Simulation summary

* orthorhombic FeMn2Ni9 [Cmmm], -1% isotropic strain within the (001) plane: MEAM (force field) total energy per atom referenced to zero strain 1.574 meV per atom, average of the two in-plane principal stresses (tension taken as positive) -2.264 GPa
* tetragonal Mo2O7Sr3 [I4/mmm], cell parameters taken from Sr3V2O7: GGA-PBEsol average nearest-neighbor distance 2.063 Å, mean bond length between the Mo site and its 6 nearest neighbours 1.930 Å
* cubic AlCr4CuS8 [F-43m], under biaxial strain of +1.5% in the (001) plane, other dimensions fixed: GGA-PBE (remark: without LO-TO splitting) highest phonon wavenumber at q = 0 (without LO–TO splitting) 377 cm^-1
* wurtzite InN [P63mc]: DFT-LDA V/N 15 Å³/atom; vs experiment: volume 15.39 Å³/atom (diffraction)
* trigonal Cd3Hg3S3Se2Te [P31m]: MS2 (remark: doubtful: it includes the strain energy of another functional's geometry) ΔHf -0.3 eV per atom
* Sc4BN5 [C2/m]: GGA-PBE ΔHf -1.1 eV per atom
* orthorhombic CoMnTe2 [Pmma]: GGA-PBEsol V/N 18 Å³/atom
* ZrPtS4 [P2/m], +2% uniaxial strain along [001]: PBE+D3(BJ) lattice parameter a 5.586 Å, b-axis lattice constant 3.602 Å, lattice parameter c 5.949 Å, ρ 5.755 g/cc, average nearest-neighbor distance 2.453 Å, shortest S nearest-neighbour distance 2.421 Å
* AlB2-type LuB2 [P6/mmm], -0.5% biaxial strain in the (0001) plane: r2SCAN meta-GGA mean density of states in a window of roughly ±0.2 eV centred on EF 0.264 states/eV per atom, mean Fermi speed 7.242 10⁵ m/s, total energy per atom referenced to zero strain 1.040 meV per atom, average of the two in-plane principal stresses (tension taken as positive) -2.393 GPa
* Hf2SSe3, two-dimensional (2D) nanosheet, uniaxial Δa/a0 = -1.6%, with a the shortest lattice vector: GGA-PBE E_vac − E_CBM 5.0 eV
* low cristobalite (silicon dioxide), at 8 gigapascals: SevenNet-l3i5 (machine-learned potential) V/N 12 Å³/atom; vs experiment: SiO2 (P41212) at ambient pressure: volume 14.11 Å³/atom (10 K, diffraction)
* WSeTe [P-3m1]: DFT-LDA lowest zone-center optical phonon frequency (negative if imaginary) 27.35 cm^-1
* orthorhombic B4CoFe3 [C222]: GGA-PBEsol magnetic moment per atom 0.5 μ_B/atom
* trigonal Ga2In2Se3Te [P3m1], under +2.4% shear between [11-20] and [0001]: HSE06 hybrid DFT calculated VBM–CBM gap 0.6 eV
* orthorhombic GeO4Ti [Cmmm], cell parameters taken from GeSiO4: SCAN calculated direct band gap 2.046 eV
* hexagonal ReSe4Ta [P-6m2], at 0.5 gigapascals: rSCAN mean density of states in a window of roughly ±0.2 eV centred on EF 0.720 states/eV per atom
* calcium acetylide-II [C2/c]: HSE06@PBE calculated VBM–CBM gap 3.3 eV
* monoclinic Hf3N4Nb [C2/m], -2.4% isotropic strain within the (010) plane: GGA-PBEsol longest N–neighbour distance in the first coordination sphere 2.254 Å, (010) out-of-plane strain 1.797 %
* orthorhombic MoO6Te [Pmn21], -1% isotropic strain within the (010) plane: rev-vdW-DF2 longest Te–neighbour distance in the first coordination sphere 1.990 Å, (010) out-of-plane strain 1.232 %
* monoclinic HfSi3Zr [Cc], -1.2% isotropic strain within the (001) plane: GGA-PBE V/N 16 Å³/atom
* GaInS2, two-dimensional (2D) nanosheet: GGA-PBEsol lowest zone-center optical phonon frequency (negative if imaginary) 53.81 cm^-1
* SSeZr, two-dimensional (2D) nanosheet: WC E_vac − E_CBM 5.3 eV
* monoclinic Mg2S3SeSn2 [Pm]: rev-vdW-DF2 hole effective mass (harmonic mean over directions) 0.333 m₀
* tetragonal HZO [P-4m2], uniaxial ε_[110] = +3%, ε⊥ = 0: SCAN (remark: doubtful) hole effective mass (harmonic mean over directions) 1.450 m₀
* trigonal Se7TeV3W [P3m1]: r2SCAN+rVV10 (remark: doubtful: it includes the strain energy of another functional's geometry) ΔHf -0.7 eV per atom
* monoclinic Bi4BrNO4 [C2/m], uniaxial strain ∥ [010]: -4.5%: GGA-PBE V/N 19 Å³/atom
* chalcopyrite CuInSe2 [I-42d], +2% biaxial strain in the (001) plane, other dimensions held: GGA-PBE total energy per atom referenced to zero strain 6.344 meV per atom, average of the two in-plane principal stresses (tension taken as positive) 2.101 GPa
* tetragonal BrCsI2Pb [P4/mmm], at 1 gigapascals: MS2 calculated VBM–CBM gap 1.1 eV
* orthorhombic iron(III) vanadate [Cmmm]: PET-OMat-S (machine-learned potential) (remark: without LO-TO splitting) highest phonon wavenumber at q = 0 (without LO–TO splitting) 726 cm^-1
* tetragonal copper(I) aluminate [P4mm]: DFT-LDA (remark: without LO-TO splitting) highest phonon wavenumber at q = 0 (without LO–TO splitting) 845 cm^-1; vs experiment: CuAlO2 (delafossite, R-3m): highest zone-centre phonon 767 cm⁻¹ (powder, Raman spectroscopy)
* monoclinic MgMnO2 [Cm]: GGA-PBE ΔHf -2.0 eV per atom
* tetragonal Fe2Ni [I4/mmm], at 3 gigapascals: GGA-PBE lattice parameter a 2.480 Å, lattice parameter c 11.06 Å, ρ 8.319 g/cc, average nearest-neighbor distance 2.480 Å, shortest Ni nearest-neighbour distance 2.480 Å, longest Ni–neighbour distance in the first coordination sphere 2.513 Å